First-principles data

Q: What does r2SCAN meta-GGA give for Ti2TaSiGe5 (C2)?
A: The E_f is -0.36 eV atom⁻¹.

Task: estimate the DFT (PBEsol) result for ZrHf₂N₂ (112̄0) (R3m, rhombohedral) (8.0 Å thick film).
Answer: N(E) within ~0.2 eV of EF 0.720 states/eV per atom

Q: What does MS-PBEl give for Pt₄Fe (101̄1) (R3̄m, rhombohedral) (9.4 Å thick film)?
A: The magnetic moment per atom is 0.76 Bohr magnetons per atom.

Task: estimate the DFT (PBEsol) result for Mo on the vanadium site in A15 PdV₃ (Pm3̄n, cubic) (sublattice concentration 1/24).
Answer: N(E) within ~0.4 eV of EF 1.326 states/eV per atom

Q: What does DFT (PBEsol) give for CuAg₇ (P4/mmm, tetragonal)?
A: The average volume per atom is 16.0 Å³ per atom.

Task: estimate the HSE06 hybrid DFT result for a (100) thin film of Sn₄CoMn (thickness ~10 Å, Pb replacing the outermost Sn atoms).
Answer: magnetic moment per atom 0.91 Bohr magnetons per atom

Q: What does DFT (PBEsol) give for CsScS2 (P63/mmc)?
A: The E_f is -1.78 eV atom⁻¹.

Q: What does DFT (PBEsol) give for ordered Ta₀.₅Nb₀.₅W (110) (P4/mmm, tetragonal) (6.8 Å thick film)?
A: The N(E) within ~0.2 eV of EF is 0.942 states/eV per atom.

Q: What does r2SCAN meta-GGA give for Se on the Te site in Sc₂AsTe (R3̄m, rhombohedral) (sublattice concentration 1/7)?
A: The substitution energy E_sub is -0.83 eV.

Q: What does DFT (PBEsol) give for Sc on the Ta site (site 1 of 4) in MoNb₂Ta₅C₈ (C2/m, monoclinic) (sublattice concentration 1/10)?
A: The N(E) within ~0.4 eV of EF is 0.324 states/eV per atom.

Task: estimate the DFT (PBEsol) result for RuCaO₄ (I4₁/amd, tetragonal).
Answer: max. atomic spin moment ms 0.797 μ_B

Q: What does HSE03 give for Cu₂SrSiS₄ (100) (I4̄2m, tetragonal) (9.2 Å thick film)?
A: The calculated minimum direct energy gap is 2.312 eV.
When bulk Cu2SrSiS4 (P31) is measured, the smallest direct gap is 3.4 eV (powder, diffuse reflectance).

Q: What does DFT-LDA give for RuAsSe (100) (P2₁, monoclinic) (11.2 Å thick film) (remark: doubtful: it includes the strain energy of another functional's geometry)?
A: The γ_surf is 1.14 J m-2.

Q: What does PET-OMAD-S (machine-learned potential) give for Ru₃V₂Ge₂ (R3m, rhombohedral)?
A: The elastic stiffness c44 is 76.80 GPa, the Poisson's ratio (Hill) is 0.319, the longitudinal sound velocity vl (polycrystalline) is 6.064 km/s, the shear sound speed (polycrystalline) is 3.125 km/s and the θD from the mean sound velocity is 429.8 K.

Task: estimate the HISS result for Sc₆GeAs₂Te₃ (P1̄, triclinic).
Answer: N(E) within ~0.4 eV of EF 0.300 states/eV per atom

Q: What does DFT (PBEsol) give for calcite LuBO3 (R-3c)?
A: The average high-frequency dielectric constant is 3.517, the long-wavelength index of refraction (isotropic average) is 1.875 and the signed birefringence (nε − nω) is -0.092.

Task: estimate the DFT (PBEsol) result for Co substituting for Ni (5-fold site) in La2Ni3IrGe4 (P-4m2) (1 in 12).
Answer: substitution energy E_sub 0.38 eV

Task: estimate the vdW-DF2 result for Sr on the Ba site in Ta₄BaO₆ (P4/mmm, tetragonal) (sublattice concentration 1/4) (remark: doubtful: it includes the strain energy of another functional's geometry).
Answer: substitution energy E_sub 0.16 eV

Task: estimate the mTASK result for PdCs₂S₂ (010) (Immm, orthorhombic) (14.7 Å thick film).
Answer: EA 1.91 eV

Q: What does HISS give for Zr₃MgN₄ (I4/mmm, tetragonal)?
A: The N(E) within ~0.4 eV of EF is 0.174 states/eV per atom.

Task: estimate the EAM (force field) result for Pd₇Pt₂ (P3̄1m, trigonal).
Answer: lowest zone-center optical phonon frequency (negative if imaginary) 73.58 1/cm

Q: What does r2SCAN+SOC give for a neutral H interstitial in Zr5Ge3 (Fmmm) (32-atom cell, Ge-rich)?
A: The E_f is -1.18 eV.

Q: What does r2SCAN meta-GGA give for PtIrLaSi₂ (100) (P4/nmm, tetragonal) (4.2 Å thick film)?
A: The N(E) within ~0.2 eV of EF is 0.811 states/eV per atom.

Task: estimate the HSE06 hybrid DFT result for Au₄NiY₅ (101) (P4/mmm, tetragonal) (6.9 Å thick film).
Answer: N(E) within ~0.2 eV of EF 0.525 states/eV per atom